Computed values

Within r²SCAN+rVV10, AuTaWTe₅ [#13] is found to have a volume per atom of 26.7 A^3/atom. CrMn₂Pd [#63] was studied in DFT-r2SCAN, where its volume per atom equals 14.7 A^3/atom. NiCl2 [Pbcn] was studied in r²SCAN+U, where its volume per atom equals 19.1 A^3/atom. Experimentally, NiCl2 (R-3m) has a volume of 20.31 Å³/atom (diffraction). Co₇Ge [#63] was studied in DFT-r2SCAN, where its theoretical bandgap energy equals 0.00 eV. Within r²SCAN+rVV10, Ga₂SiS₅ [#7] is found to have an E_f of -0.76 eV atom⁻¹. Within r²SCAN+DMFT at 600 K with a fixed double counting, Tb₆CrSbTe [#174] (double counting: fixed, bands: r2scan, kelvin: 600) (remark: 4f levels left out) is found to have a DMFT magnetic-ion character of the band-edge states (lesser of the two edge values, 0 if there is no gap or a broad band defines it) of 0.00 %. Within DFT-r2SCAN, TaMoMn₄Al₂ [#123] is found to have a net spin moment of 1.29 Bohr magnetons per atom. MnV₂O₄ [#141] was studied in DFT-r2SCAN, where its ρ_calc equals 4.82 g/cm³, its ΔE vs. competing phases equals -44 meV per atom and its cohesion energy equals 5.90 eV atom⁻¹. When MnV2O4 (cubic spinel, Fd-3m) is measured, the density is 4.76 g/cm³ (pycnometry). Mn₇C [#63] was studied in DFT-r2SCAN, where its E_f equals 0.05 eV atom⁻¹. Pt₄Ge₅ [#62] was studied in DFT-r2SCAN, where its net spin moment equals 0.00 Bohr magnetons per atom. NiFe2O4 [C2/m] was studied in r²SCANh, where its net spin moment equals 0.29 Bohr magnetons per atom. Measurements on NiFe2O4 (spinel, Fd-3m) find a saturation moment per atom of 0.329 μB (low temperature). VCu₂Zn [#123] was studied in DFT-r2SCAN, where its highest magnetic moment on any atom equals 0.82 μB, its net magnetization equals 0.00 T, its unsigned degree of spin polarisation at E_F equals 2 % and its energy of the lowest non-ferromagnetic order relative to the ferromagnetic state equals -7 meV per magnetic atom. Cu₂CoTiS₄ [#121] was studied in DFT-r2SCAN, where its net spin moment equals 0.00 Bohr magnetons per atom. SrAl₂O₄ [#173] was studied in diffusion Monte Carlo on cohesion (with LDA's fixed nodes, against r²SCAN), where its ΔE_coh (DMC − DFT) equals -0.03 eV atom⁻¹. The (010) surface of CoPd [Cmcm] was studied in DFT-r2SCAN, where its surface energy equals 1.64 J/m². MgSO3·5H2O [P1] was studied in DFT-HSE06, where its theoretical bandgap energy equals 6.41 eV.